ordered Cs0.5Rb0.5I [#123] / SevenNet-l3i5+D3(BJ) (machine-learned potential) / softest optical mode frequency at q = 0 (negative if unstable) 35.50 cm⁻¹
cesium lead iodide [#140], +1.2% uniaxial strain along [100] / PBE+D3 / m_h* (harmonic average over directions) 0.198 m₀
LaZn [#221] / DFT (LDA) / mean atomic volume 24.1 Å^3/atom; vs experiment: volume 26.37 Å³/atom (diffraction)
trigonal tellurium [#154], -0.8% uniaxial strain along [1-100] / SevenNet-l3i5 (machine-learned potential) / softest optical mode frequency at q = 0 (negative if unstable) 56.41 cm⁻¹
Fe3Rh3AsP2 [#6] / DFT-PBEsol / calculated bandgap 0.00 eV
SnSb2Te4, atomically thin sheet, +2% biaxial strain in its plane / HSE06@PBE (remark: doubtful: the k-points may have missed a band edge, or a crossing of bands) / ionization potential (IP) 5.12 eV
elpasolite cesium sodium indium chloride / hybrid DFT (HSE06) / calculated direct gap E_g,dir 4.648 eV; vs experiment: optical gap 4.9 eV (powder, UV-vis absorption)
FeSi-type RuSi [P213] / revTPSS / calculated direct gap E_g,dir 0.359 eV; vs experiment: band gap 0.26 eV (electrical transport)